formula; symmetry; case; functional; remark; computed E_gap [eV]; experiment
Si3C; P63mc; -; HSE06 hybrid DFT; -; 0.00; -
Hf2TiSe3S3; P1; at 6 GPa; HSE06+D3(BJ); doubtful: the gap is so narrow that the bands may be crossed or inverted; 0.12; -
TiMnCoGe; F-43m; -; HSE06 hybrid DFT; -; 1.22; -
AlAsGa4Sb4; R3m; -; HSEsol; -; 0.00; -
BaCu2NSi2; Fmmm; -; r2SCAN meta-GGA; -; 0.00; -
Cd2Hg2MgTe5; R3m; -1% (0001) biaxial strain; DFT (PBEsol); doubtful: the gap is so narrow that the bands may be crossed or inverted; 0.10; -
Fr2H6Pd; Fm-3m; at p = 4 GPa; RS-DDH; -; 5.28; -
AsB2Bi3In2; C2; -; AM05; -; 0.00; -
YPb2; Cmcm; -; DFT (PBEsol); -; 0.00; -
AgAu2In6Ni3; R-3; +1.5% (0001) biaxial strain; r2SCAN+SOC; -; 0.00; -
RbLiZrF6; P312; on the lattice of RbLiTiF6; HSE06 hybrid DFT; -; 9.47; -
Fe3Pt; R-3m; -; HSE06 hybrid DFT; -; 0.00; -
BeTe (beryllium telluride); F-43m; -; DD-r2SCANH; -; 3.04; band gap 2.8 eV (indirect)
AsGa2In4Sb5; P3m1; -; SCAN0; -; 0.31; -
CdGa2O4 (cadmium gallate); P-42m; -; DFT (PBEsol); -; 1.42; CdGa2O4 (Fd-3m): band gap 3.5 eV (powder, diffuse reflectance)
Se3Sr4Te; R-3m; -; DFT (PBEsol); -; 1.60; -
Ga5Sb3Te3; Pmm2; -; HSE06 hybrid DFT; -; 0.69; -
GaOCl (gallium oxychloride); P2_1/m; -; HSE06+D3; doubtful: it relaxed to a cell whose proportions differ from the given one's by over 8%; 3.95; -
SbScSe3; P2_1/m; -; DFT (PBEsol); -; 0.50; -
As4Mg5Sr; P-3m1; -; HLE17; -; 1.63; -
CaSe2; C2/c; -; SOGGA11-X; -; 3.17; -
Ca2O6TiZr; C2/m; -; r2SCAN+D3(BJ)-ATM; -; 3.30; -
Sr2Cu2ZrSe5; C2/m; -; HISS+SOC; -; 0.82; -
AlCu2Ni2; I4/mmm; +2% biaxial (001) strain at constant perpendicular cell length; HSE06 hybrid DFT; doubtful: it relaxed to a cell whose proportions differ from the given one's by over 8%; 0.00; -